Calculated properties

1. CuO6Y3 (#2): SevenNet-l3i5 (machine-learned potential) shear modulus (Hill average) 59.75 GPa, Young's modulus (Hill average) 156.4 GPa, Poisson's ratio (Hill average) 0.309, longitudinal speed of sound in a polycrystal 6.368 km/s, transverse speed of sound in a polycrystal 3.351 km/s, elastic Debye temperature 470.8 K
2. BiCaPd6 (#123), Sr_Ca defect, 1/4 substitution: DFT-LDA density of states within about 0.4 eV of the Fermi level 0.550 states/eV per atom
3. Ba4Bi2O (#11), neutral Li_i defect, 28-atom host supercell: HSE calculated widest gap near the Fermi level 0.916 eV, calculated gap between filled and empty levels 0.000 eV
4. Ti2Ni-type Hf2Rh, Nb_Hf defect (6-fold site), 1/16 substitution: r²SCAN lattice constant a 12.27 Å, mean distance from the doped site to its 6 nearest neighbours 2.715 Å, change in volume per atom -0.815 %
5. Sr4As2ClBr (P2/m): HSE volume 32.5 Å³ per atom
6. Br4Cl2ReTl2 (#12): HSE (remark: not the ground state) lattice constant a 12.56 Å, lattice constant b 7.439 Å, lattice constant c 7.564 Å, density 5.790 g/cm³, mean distance to the nearest neighbour 2.643 Å, β of the conventional cell 126.9 °
7. C13Cd11N26Sr2 (#2), pair in the close arrangement: CHGNet 0.3.0+D3(BJ) (machine-learned potential) interaction energy of the pair (negative for attraction) -0.043 eV
8. Ba5Ca (010) (#38), thickness t = 4.3 Å: r²SCAN+SOC (remark: doubtful: the cells may differ in a second way, such as a distortion that only some of them made, so their differences needn't come from the stated change) density of states within about 0.2 eV of the Fermi level 2.312 states/eV per atom
9. Zn2WCu12 (C2/m): r²SCAN formation energy 0.16 eV per atom
10. CuHfKS3 (#63): HSE lattice constant a 3.722 Å, lattice constant b 14.22 Å, lattice constant c 9.732 Å, density 4.864 g/cm³, mean distance to the nearest neighbour 2.489 Å, mean distance from Cu to its 4 nearest neighbours 2.305 Å [experiment: a = 3.717, b = 14.011, c = 9.766 Å (database listing of the structure in Z. Kristallogr. NCS 213, on the paper's own axes)]
11. C3Mo2Sc2 (001) (#12), thickness t = 5.2 Å: GGA-PBEsol density of states within about 0.2 eV of the Fermi level 0.701 states/eV per atom
12. Ta5Ru3 (P4/mmm): r²SCAN+SOC density of states within about 0.4 eV of the Fermi level 0.958 states/eV per atom
13. GeLi2S4Sr (100) (#121), thickness t = 16.3 Å: SOGGA (remark: doubtful: it includes the strain energy of another functional's geometry) surface energy 0.49 J/m²
14. Fe3Ni2 (Pmna), (100) surface, 4.0 Å film: r²SCAN net magnetic moment 2.03 μB per atom
15. ordered TaMoS1.5Se2.5 (#156), neutral S_Mo defect (site 1 of 2), 36-atom host supercell: TASK density of states within about 0.4 eV of the Fermi level 0.437 states/eV per atom
16. Ti4MoNi (P4/mmm): vdW-DF-C09 density of states within about 0.4 eV of the Fermi level 1.391 states/eV per atom
17. CrV, (010)-oriented slab, thickness ≈ 10 Å, indexed as {110} in the underlying cubic cell, W substituted for the outermost Cr: vdW-DF3-opt2 work function 5.27 eV
18. ZrTa2SiC4 (P3m1), (11-20) surface, 8.4 Å film: r²SCAN work function 3.52 eV
19. cubic perovskite BaNbO3 (#221), Gd_Nb defect, 1/7 substitution: HSE density of states within about 0.4 eV of the Fermi level 0.162 states/eV per atom, spin polarisation near the Fermi level 7.98 %, net spin moment of the cell 6.031 μB, largest spin moment on one atom 6.909 μB
20. Hf5Ti5Ge6 (Amm2), neutral O interstitial, 32-atom cell: TASK density of states within about 0.4 eV of the Fermi level 0.475 states/eV per atom
21. Cd3SSe2 (#156): GGA-PBEsol calculated widest gap near the Fermi level 0.586 eV, calculated gap between filled and empty levels 0.586 eV
22. ordered Hg0.25Zn0.75Te (#31), S_Te defect (site 1 of 3), 1/16 substitution: GW (G₀W₀@PBEsol) calculated widest gap near the Fermi level 1.230 eV, calculated gap between filled and empty levels 1.230 eV
23. AgMg3Pt12 (#123), In_Mg defect (site 1 of 2), 1/6 substitution: SevenNet-l3i5 (machine-learned potential) substitution energy 0.77 eV
24. Ni2SbSn2 (#11): HSEsol density of states within about 0.2 eV of the Fermi level 0.318 states/eV per atom
25. YRuSi (Pnma), (010) surface, 6.4 Å film: r²SCAN surface energy 1.73 J/m²
26. BaBi2O6 (#70): GGA-PBEsol calculated smallest direct gap 1.243 eV [experiment: BaBi2O6 (P-31m): optical gap 2.6 eV (diffuse reflectance)]
27. Bi2PSn4 (#166): TM (remark: doubtful: it includes the strain energy of another functional's geometry) formation energy 0.01 eV per atom
28. CoIrZnZr (#216): GGA-PBEsol formation energy -0.46 eV per atom
29. PtSr2Zn (100) (#11), thickness t = 17.3 Å: N12 density of states within about 0.2 eV of the Fermi level 0.514 states/eV per atom
30. Au3BaGe (100) (#107), thickness t = 9.5 Å: r²SCAN+SOC (remark: doubtful: it includes the strain energy of another functional's geometry) surface energy 0.72 J/m²
31. La4Pd2Ag5 (P2/m): r²SCAN density of states within about 0.4 eV of the Fermi level 0.658 states/eV per atom
32. ordered In2.5Al0.5N2As (#156), Cd_In defect (site 1 of 5), 1/15 substitution: DFT-LDA density of states within about 0.4 eV of the Fermi level 0.176 states/eV per atom